[HSE] Zr₂TiPd₄Sb₄ [I-42m]: calculated E_gap = 0.77 eV
[HSE] Li₃GaN₂ [Ia-3]: calculated E_gap = 3.76 eV; vs experiment: optical gap 4.15 eV (Li3AlN2 type, 298 K, optical absorbance and photoacoustic)
[HSE] Rb₂Zn₂Te₂S [C2/m]: calculated E_gap = 2.41 eV
[r²SCAN] HfTi₂Ni₂ [P4/mbm]: calculated E_gap = 0.00 eV
[GW (G0W0 from r2SCAN)] ordered Hf₀.₅Zr₀.₅O₂ [P2₁]: calculated E_gap = 6.09 eV
[HSE] Na₂PbNpCl₈ [P2/m]: calculated E_gap = 2.13 eV
[r2SCAN+U] tetragonal CaMnO₃: calculated E_gap = 1.10 eV; vs experiment: CaMnO3 (Pnma): optical gap 1.55 eV (at room temperature, from the onset of optical conductivity)
[HSE] WOF₄ [I4]: calculated E_gap = 6.31 eV
[HSE] Rb₂CdNp₂Se₆ [C2/m]: calculated E_gap = 2.02 eV
[HSE] RbK2H3 [P-3m1]: calculated E_gap = 4.23 eV
[r²SCAN] Rb₂BaNpO₅ [Immm]: calculated E_gap = 2.02 eV
[r²SCAN] HfIrCuIn [F-43m]: calculated E_gap = 0.00 eV
[r2SCAN+rVV10] Li2PtI6 [R-3]: calculated E_gap = 1.25 eV
[r²SCAN] Co₂GaGe [P4/mmm]: calculated E_gap = 0.00 eV
[HSE] Ba₇AgGa₅Se₁₅ [P31c]: calculated E_gap = 3.04 eV
[r²SCAN] Sr3Ag4Sn4 [Immm]: calculated E_gap = 0.00 eV
[HSE] Ca₃GaN₃ [Cmcm]: calculated E_gap = 1.34 eV
[HSE] CaMn4P12 [Im-3]: calculated E_gap = 0.00 eV
[HSE] Rh(O2)F4 [P-1]: calculated E_gap = 0.70 eV
[HSE] YAuO₃ [P2₁/m]: calculated E_gap = 2.67 eV
[r²SCAN] FrAuTl₂ [Cmcm]: calculated E_gap = 0.00 eV
[r²SCAN] CaMg2Ti2O7 [Cmc21]: calculated E_gap = 3.02 eV
[HSE] BiMn2OsO8 [Cmmm]: calculated E_gap = 0.00 eV
[HSE] IrS₂ [P-1]: calculated E_gap = 0.60 eV; vs experiment: IrS2 (Pnma): optical gap 0.9 eV (298 K)